AuAg3In3Ga intermetallic [Amm2, #38]
functional: PW91
calculated electronic band gap: 0.0 eV

CuAu-I Al0.5Ga0.5As, +1% uniaxial strain parallel to [100]
functional: PBEsol+D3(BJ)+SOC
calculated electronic band gap: 1.0 eV

9R-BaMnO3
functional: DFT (PBE)
remark: not the ground state
total magnetic moment per atom: 0.6 μB/atom

SnGeSeTe [R3m]
functional: vdW-DF-cx
calculated lowest direct band-gap energy E_dir: 0.279 eV

Cs2TlGaF6 [Fm-3m]
functional: PET-OMAD-S (machine-learned potential)
longitudinal sound velocity v_l (polycrystalline): 3.302 km s⁻¹
polycrystalline shear wave velocity: 1.647 km s⁻¹
elastic Debye temperature θ_D: 206.2 K

Zr2Mo2C3Si [P6_3mc, #186], +1.5% uniaxial strain parallel to [1-100]
functional: DFT (r2SCAN)
a: 3.239 Å
unit-cell parameter c: 23.03 Å
theoretical density: 7.023 g/cm^3
mean nearest-neighbor separation: 2.261 Å
minimum first-shell coordination distance d_min of Mo: 2.162 Å
longest Mo–X distance (X = first-shell neighbor): 2.255 Å

berlinite (AlPO4) [P3221]
functional: PBE+D3(BJ)
m_e*: 0.52 mₑ

ordered Ge1.5Si1.5N4 [R3, #146], -3.6% uniaxial strain parallel to [0001]
functional: DFT (PBEsol)
remark: doubtful
hole effective mass m_h* harmonically averaged over directions: 1.262 mₑ
energy relative to the unstrained structure: 18.70 meV atom⁻¹

magnesium tin oxide MgSnO2 [P4mm, #99]
functional: r2SCAN+D3(BJ)
mean atomic volume: 17 Å3/atom

Zr3Ti3C4 [P3m1]
functional: DFT (PBE)
remark: doubtful
electronic density of states near the Fermi level (within about 0.2 eV): 0.252 states/eV per atom

Ru4IrNi3 intermetallic [Fmm2, #42]
functional: DFT (PBE)
electronic density of states near the Fermi level (within about 0.2 eV): 1.267 states/eV per atom

Co3NiC2 [Pm], +2.4% biaxial strain in the (001) plane
functional: DFT (PBEsol)
remark: doubtful
energy relative to the unstrained structure: 10.05 meV atom⁻¹

GeSe, two-dimensional crystal, biaxial strain ε_∥ = +1.5%
functional: PET-OMat-S (machine-learned potential)
remark: doubtful: it relaxed to a cell whose proportions differ from the given one's by over 8%
energy relative to the unstrained structure: 2.262 meV atom⁻¹
avg. in-plane σ_2D (tension > 0): 0.450 N/m

ordered In0.5Al0.5N [P3m1, #156], -3% uniaxial strain parallel to [0001]
functional: DFT (PBEsol)
mean atomic volume: 13 Å3/atom

lead silicide Pb3Si [R3m, #160]
functional: DFT (PBE)
mean atomic volume: 37 Å3/atom

ζ-Mn2N [Pbcn], +1.2% uniaxial strain along [001]
functional: PET-OMat-S (machine-learned potential)
mean atomic volume: 10 Å3/atom

copper aluminum chromium sulfide CuAlCr4S8 [F-43m, #216], at 12 gigapascals
functional: DFT (PBEsol)
mean atomic volume: 15 Å3/atom

GaNi2Cu intermetallic [Fm-3m, #225]
functional: DFT (PBEsol)
mean atomic volume: 11 Å3/atom

Mn2FeNi [P4mm], +4.5% uniaxial strain along [100], other dimensions held
functional: DFT (PBEsol)
remark: doubtful
electronic density of states near the Fermi level (within about 0.2 eV): 1.155 states/eV per atom
Fermi velocity averaged over the Fermi surface: 2.948 10⁵ m/s
spin polarization P close to the Fermi level: 15.52 %
maximum site-projected spin moment: 1.930 μ_B
energy relative to the unstrained structure: 23.99 meV atom⁻¹
σ_uniaxial (tensile > 0): 15.36 GPa

titanium oxide TiO2 [P3_221, #154], (11-20) in-plane biaxial strain of -1.2%
functional: DFT (PBEsol)
remark: doubtful
m_e*: 1.26 mₑ
measured: unstrained TiO2 (anatase, I41/amd): electron mass = 1 m_e (approximate)

tetragonal LaOCl [P4/nmm]
functional: DFT (PBE)
Voigt–Reuss–Hill shear modulus: 32.43 GPa
Hill-averaged Young's modulus: 83.91 GPa
C11: 130.1 GPa
C12: 46.72 GPa
C13: 49.53 GPa

ordered Ta0.5Nb0.5N [Pmm2, #25], (100) in-plane biaxial strain of +2.4%
functional: PET-MAD-S 1.6 (machine-learned potential)
energy relative to the unstrained structure: 24.26 meV atom⁻¹
average in-plane stress (tensile positive): 14.71 GPa

TaMnFe4 intermetallic [P6_3mc, #186]
functional: DFT (PBEsol)
mean atomic volume: 12 Å3/atom

LuNiGa4 [Cmcm]
functional: DFT (PBE)
formation energy from the elements: -0.5 eV per atom

Li2SrMgP2O8 [P-3, #147]
functional: SevenNet-0 (machine-learned potential)
B_0: 85 GPa

Nb2CoCuSn2 intermetallic [P3m1, #156]
functional: PET-OMat-S (machine-learned potential)
B_0: 127 GPa

ordered Al0.5In1.5NAs [Pm, #6]
functional: DFT (PBEsol)
theoretical density: 6.034 g/cm^3
mean nearest-neighbor separation: 2.186 Å
a: 5.172 Å
b lattice parameter: 3.652 Å
unit-cell parameter c: 8.004 Å
conventional-cell β: 91.26 °

niobium iron silicide NbFe6Si6 [P6/mmm, #191], lattice fixed to that of NbFe6Ge6
functional: vdW-DF-cx
calculated electronic band gap: 0.0 eV

vacancy-ordered double perovskite Cs2SnCl6
functional: DFT (PBEsol)
calculated electronic band gap: 2.6 eV
measured: optical gap = 4.39 eV (powder, UV-vis absorption edge)

magnesium tin nitride MgSnN2 [R-3m, #166]
functional: AM05
calculated lowest direct band-gap energy E_dir: 2.153 eV
measured: MgSnN2 (alloy, Fm-3m): band gap = 2.3 eV

hcp Cd
functional: DFT (PBEsol)
a: 2.926 Å
unit-cell parameter c: 5.628 Å
theoretical density: 8.945 g/cm^3
mean nearest-neighbor separation: 2.926 Å
minimum first-shell coordination distance d_min of Cd: 2.926 Å
longest Cd–X distance (X = first-shell neighbor): 3.282 Å
measured: a = 2.979, c = 5.618 Å (HCP), density = 8.65 g/cm³ (distorted hexagonal)

ordered Mg0.6Zn0.4O [I4/mmm, #139], at 10 gigapascals
functional: WC
calculated lowest direct band-gap energy E_dir: 3.276 eV